Computed values

Calculations on sinoite (Si<sub>2</sub>N<sub>2</sub>O) (-1.2% uniaxial strain along [010]) with PET-OMat-S (machine-learned potential) yield an atomic volume of 12.1 A^3/atom. Measurements on unstrained Si2N2O (Cmc21) find a volume of 11.70 Å³/atom (diffraction).
With WC, we obtain for B20 CoSi (P213) an atomic volume of 10.7 A^3/atom.
With r²SCAN+rVV10, we obtain for PbSiN2 (P3m1) (-0.5% biaxial strain in the (0001) plane) (remark: doubtful) a conduction-band effective mass of 0.59 m0.
With DFT-LDA, we obtain for 1T-PtSe<sub>2</sub> (P-3m1) (remark: without LO-TO splitting) a highest optical phonon frequency at Γ of 219 cm-1.
With DFT (PBEsol), we obtain for cubic SrRuO<sub>3</sub> an atomic volume of 12.0 A^3/atom. Experimentally, SrRuO3 (Pnma) has a volume of 12.08 Å³/atom (diffraction).
With MACE-MPA-0 (machine-learned potential), we obtain for Hf<sub>2</sub>GeSiO<sub>8</sub> (I-4) (-2.4% biaxial strain in the (110) plane) an atomic volume of 10.0 A^3/atom.
With HSE06@PBE, we obtain for Al<sub>5</sub>P<sub>4</sub>As (I-4) (-2% biaxial strain in the (001) plane) a theoretical band-gap energy of 2.07 eV.
With BLYP, we obtain for In<sub>2</sub>S<sub>3</sub> (R-3c) (+1.6% biaxial strain in the (0001) plane) a wavenumber of the lowest-lying optical phonon at the Brillouin zone centre (negative if imaginary) of 48.91 cm-1.
Calculations on MnP-type NiSi (Pnma) (at 20 GPa) with DFT-LDA yield an electronic density of states near the Fermi level (within about 0.2 eV) of 0.214 states/eV per atom.
Calculations on BeLa<sub>2</sub>Sb<sub>2</sub>Te (P-6m2) (at 6 GPa) with r2SCAN meta-GGA yield a volume change of -12.44 %.
Calculations on MgZn<sub>4</sub>SnO<sub>6</sub> (P3m1) with HSE06@PBE yield a theoretical band-gap energy of 0.62 eV.
Calculations on LiH<sub>2</sub>OCl (Cmcm) (-0.75% biaxial strain in the (100) plane) with r2SCAN meta-GGA yield an atomic volume of 11.0 A^3/atom. Experimentally, unstrained LiH2OCl (Cmcm) has a volume of 11.26 Å³/atom (173 K, diffraction).
With DFT-LDA, we obtain for Tl<sub>2</sub>SnCl<sub>6</sub> (Fm-3m) a theoretical band-gap energy of 2.20 eV.
Calculations on CsCl-type CaTl (Pm-3m) (+1.12% shear strain between [001] and [110]) with PBE+D3(BJ) yield an electronic density of states near the Fermi level (within about 0.2 eV) of 0.483 states/eV per atom, a mean Fermi speed of 9.308 10⁵ m/s, an E<sub>strain</sub> of 0.384 meV per atom and a shear component of the stress tensor of 0.382 GPa.
Calculations on GeSc<sub>2</sub>Se<sub>2</sub>Te<sub>2</sub> (R3m) with PET-MAD-S 1.6 (machine-learned potential) (remark: without LO-TO splitting) yield a highest optical phonon frequency at Γ of 259 cm-1.
Calculations on Ca<sub>2</sub>RuNbO<sub>6</sub> (I4/m) (on the lattice of Sr2RuNbO6) with revPBE yield a net spin moment of 0.10 μ_B/atom.
Calculations on 4H-GeC (P63mc) (+2% biaxial strain in the (0001) plane, other dimensions held) with GFN1-xTB (tight binding) yield a wavenumber of the lowest-lying optical phonon at the Brillouin zone centre (negative if imaginary) of 99.85 cm-1.
With AM05, we obtain for B32 LiGa (remark: doubtful) an electronic density of states near the Fermi level (within about 0.2 eV) of 0.130 states/eV per atom.
Calculations on LiAgNi2O4 (P2/m) with PET-OMat-S (machine-learned potential) (remark: without LO-TO splitting) yield a highest optical phonon frequency at Γ of 514 cm-1.
Calculations on a 2D sheet of WMoTe<sub>4</sub> (+0.8% biaxial strain in its plane) with r2SCAN meta-GGA yield an E<sub>strain</sub> of 1.583 meV per atom and an average in-plane stress (tensile positive) of 0.854 N/m.
Calculations on CuAu-ordered AgInSe<sub>2</sub> (+1.5% biaxial strain in the (110) plane) with MACE-MPA-0+D3(BJ) (machine-learned potential) yield a wavenumber of the lowest-lying optical phonon at the Brillouin zone centre (negative if imaginary) of 23.23 cm-1.
With DFT (PBEsol), we obtain for YAl<sub>2</sub>N<sub>3</sub> (Cmc2<sub>1</sub>) (-2% uniaxial strain along [010]) a conduction-band effective mass of 0.60 m0.
With rSCAN, we obtain for Zn<sub>5</sub>S<sub>3</sub>SeTe (Imm2) (remark: doubtful) a hole effective mass (harmonic mean over directions) of 0.490 m0.
Calculations on HfZrSi2Se8 (Pmm2) (at 7.5 GPa) with DFT (PBEsol) yield an electronic density of states near the Fermi level (within about 0.4 eV) of 0.287 states/eV per atom.
With PBE+D3(BJ), we obtain for 1T-TiTe2 (P-3m1) (at 1 GPa) an atomic volume of 24.6 A^3/atom. In experiments on TiTe2 (P-3m1) at ambient pressure, the volume is 26.76 Å³/atom (diffraction).
Calculations on Ni2Cu3Al5 (P4/mmm) with DFT (PBE) yield an atomic volume of 12.8 A^3/atom.
Calculations on In<sub>3</sub>AlAs<sub>4</sub> (R3m) (-0.8% biaxial strain in the (0001) plane) with DFT (PBEsol) yield a perpendicular strain ε<sub>⊥</sub> along the (0001) normal of 0.471 %.
Calculations on a 2D sheet of Pb<sub>2</sub>SSe (+2% uniaxial strain in its plane, at right angles to a shortest lattice vector) with DFT (PBE) yield a wavenumber of the lowest-lying optical phonon at the Brillouin zone centre (negative if imaginary) of 37.27 cm-1.
With r2SCAN meta-GGA, we obtain for HfZr5Ti4Si6 (Amm2) (remark: doubtful: it includes the strain energy of another functional's geometry) an E<sub>form</sub> of -0.89 eV atom⁻¹.
With revTPSS, we obtain for Sn<sub>2</sub>BiNbO<sub>6</sub> (Pmm2) (remark: doubtful) a hole effective mass (harmonic mean over directions) of 0.864 m0.
Calculations on TiMoS<sub>4</sub> (P-6m2) with GFN1-xTB (tight binding) (remark: doubtful: it relaxed to a cell whose proportions differ from the given one's by over 8%) yield a compression modulus of 55 GPa.
With CHGNet 0.3.0 (machine-learned potential), we obtain for gamma-TiFeH<sub>2</sub> (Cmmm) (-1.6% biaxial strain in the (001) plane) an atomic volume of 7.3 A^3/atom. Measurements on unstrained TiFeH2 (P2/m) find a volume of 7.78 Å³/atom (diffraction).